Q: What does r2SCAN give for Ga₆AlN₇ [No. 12] (+0.5% biaxial strain in the (100) plane)?
A: The strain energy is 0.609 meV per atom and the mean in-plane stress (negative in compression) is 2.085 GPa.

Q: What does PBE give for TiSi [No. 65] (-2% uniaxial strain along [100])?
A: The average volume per atom is 14.6 Å3/atom.

Q: What does PBE give for Sc₂RuBiO₆ [No. 146]?
A: The net magnetization is 0.10 μB per atom.

When TiS2 (P-3m1) is measured, the band gap is 0.3 eV (give or take 0.1, an indirect gap, at an unstated temperature, by angle-resolved photoemission, on a nearly stoichiometric sample).
Q: What does LDA give for TiS2 [P63mc]?
A: The calculated band gap E_g is 0.00 eV.

Task: estimate the LDA result for RhCo₃Ni₄Al₈ [No. 123] (+1.2% uniaxial strain along [001]).
Answer: density of states within about 0.4 eV of the Fermi energy 0.497 states/eV per atom, strain energy 0.339 meV per atom and tension-positive uniaxial stress 0.954 GPa

Task: estimate the PBE result for ZrTiGe₂ [No. 187] (started as P-6m2).
Answer: enthalpy of formation -0.61 eV/atom

Task: estimate the LDA result for Ga2Al2PAs3 [P-4m2] (+0.5% biaxial strain in the (001) plane).
Answer: reciprocal of the direction-averaged inverse hole effective mass 0.170 m0

Task: estimate the PBEsol result for BaSrTi₂O₆ [No. 225] (-2.4% biaxial strain in the (001) plane).
Answer: average volume per atom 11.8 Å3/atom

Q: What does PET-OMat-S (machine-learned potential) give for ZrNi₄Sn [No. 216]?
A: The average volume per atom is 13.8 Å3/atom.

Q: What does EAM (force field) give for AgCo [No. 156]?
A: The average volume per atom is 14.3 Å3/atom.

Measurements on Ni2MnGa (phase not stated) find a band gap of 0 eV (metallic, no gap).
Q: What does WC give for Ni₂MnGa [No. 225]?
A: The calculated band gap E_g is 0.00 eV.

Q: What does LDA give for In₄PAs₃ [No. 24]?
A: The total-energy difference E − E(ordered P4̄m2) is -1.030 meV per atom.

When GaSe (phase not stated) is measured, the electron mass is 0.17 m_e (in the basal plane, direct-gap conduction band minimum).
Q: What does r²SCAN+D3(BJ) give for GaSe [No. 187]?
A: The m_e* is 0.13 m0.

Q: What does HSE06@PBE give for GeSi3O8 [Cmmm]?
A: The calculated E_g^dir is 5.551 eV.

Task: estimate the PBE result for Hf2ZrTi3H6 [Pm] (+1.2% uniaxial strain along [001]).
Answer: density of states within about 0.4 eV of the Fermi energy 0.598 states/eV per atom, strain energy 0.793 meV per atom and tension-positive uniaxial stress 1.904 GPa

Q: What does PBE give for SnGe₃HfSiN₈ [No. 6] (-0.75% uniaxial strain along [100])?
A: The unit-cell parameter a is 8.113 Å, the unit-cell edge length b is 3.197 Å, the c is 8.440 Å, the ρ_calc is 5.669 g/cm³, the average nearest-neighbor distance ⟨d_NN⟩ is 1.863 Å and the minimum first-shell distance around Ge is 1.850 Å.